As measured, unstrained SiO2 (P42/mnm) has an optical gap of 8.75 eV (single crystal, 290 K, optical absorption threshold). When SiO2 (Fddd) (-0.5% uniaxial strain along [100]) is calculated with PBE, the computed minimum vertical band gap is 5.533 eV.
We ran HSE06 on GeS2 (P42/nmc) and found that its computed minimum vertical band gap is 2.183 eV.
When monoclinic ordered Ge0.3Si0.7 (Cm, #8) (+4.5% [001]/[010] shear strain) is calculated with GFN1-xTB (tight binding), the computed minimum vertical band gap is 0.723 eV.
We ran GW (G₀W₀@PBE) on tetragonal HfSnO4 (P-4m2, #115) (at 20 GPa) and found that its computed minimum vertical band gap is 3.747 eV.
When CuInW2O8 (C2/c) (+2.4% biaxial strain in the (100) plane, other dimensions held) is calculated with WC, the computed minimum vertical band gap is 0.772 eV.
When tetragonal ordered BaZr0.5Ti0.5O3 (P4/mmm, #123) (uniaxially strained by -2% along [110]) is calculated with HSEsol, the computed minimum vertical band gap is 3.792 eV.
Experiment gives CuI (F-43m) a band gap of 3.0 eV. We ran GFN1-xTB (tight binding) on NaCl-type CuI and found that its computed minimum vertical band gap is 2.349 eV.
When monoclinic ordered Na0.5Li0.5AlO2 (Pc, #7) (under biaxial strain of +2% in the (100) plane, other dimensions fixed) is calculated with HSE06@PBE, the computed minimum vertical band gap is 5.744 eV.
When alpha-KHF2 (I4/mcm, #140) is calculated with GW (G₀W₀@PBE), the computed minimum vertical band gap is 10.98 eV.
We ran PBEsol on trigonal ordered CuIn0.5Al0.5O2 (P-3m1, #164) (under biaxial strain of -1% in the (10-10) plane) and found that its computed minimum vertical band gap is 1.383 eV.
When monoclinic ordered WSe1.5S0.5 (Cm, #8) (under biaxial strain of +3% in the (100) plane) is calculated with GW (G₀W₀@PBE), the computed minimum vertical band gap is 1.712 eV.
We ran mBJ on tetragonal ordered Hf0.5Zr0.5O2 (P-4m2, #115) (lattice parameters set to HfTiO4 values) and found that its computed minimum vertical band gap is 5.585 eV.
We ran WC on tetragonal ordered Sc0.5In0.5N (P4/mmm, #123) (uniaxially strained by +3% along [001]) and found that its computed minimum vertical band gap is 0.793 eV.
When cubic CsKPtF6 (F-43m, #216) (uniaxially strained by +2% along [111]) is calculated with PBE, the computed minimum vertical band gap is 2.657 eV.
When rhombohedral GaIn6P7 (R3m, #160) is calculated with PBEsol, the computed minimum vertical band gap is 0.455 eV.
When cubic RbGaO2 (Fd-3m, #227) (at 5 GPa) is calculated with PBEsol, the computed minimum vertical band gap is 2.902 eV.
We ran HSEsol on a two-dimensional structure of ScSbSe2Te and found that its computed minimum vertical band gap is 1.742 eV.
Experiment gives In0.5Al0.5N (alloy, wurtzite, P63mc) an optical gap of 2.56 eV (film, sputtered on sapphire, degenerate n-type 10^20-10^21 cm-3, Burstein-Moss shifted). We ran GW (G₀W₀@PBE) on trigonal ordered In0.5Al0.5N (P3m1, #156) and found that its computed minimum vertical band gap is 1.454 eV.
Experimentally, SrHfO3 (Pnma) has a band gap of 6.1 eV (film, spectroscopic ellipsometry). When cubic SrHfO3 (Pm-3m) is calculated with B3LYP, the computed minimum vertical band gap is 6.035 eV.
We ran LDA on SnGeSi2O8 (P1) (+0.5% biaxial strain in the (001) plane) and found that its computed minimum vertical band gap is 2.950 eV.
When monoclinic ordered Hf0.5Ti0.5O2 (Pc, #7) is calculated with PBE, the computed minimum vertical band gap is 3.407 eV.
Experiment gives YNbO4 (C2/c) an optical gap of 4.1 eV (absorbance spectrum). When monoclinic YNbO4 (P2_1, #4) is calculated with r2SCAN, the computed minimum vertical band gap is 3.341 eV.
When orthorhombic Ag4AlVO6 (F222, #22) is calculated with HSE06, the computed minimum vertical band gap is 1.153 eV.
When tetragonal SrZrO3 (P4mm, #99) is calculated with PBEsol, the computed minimum vertical band gap is 3.643 eV.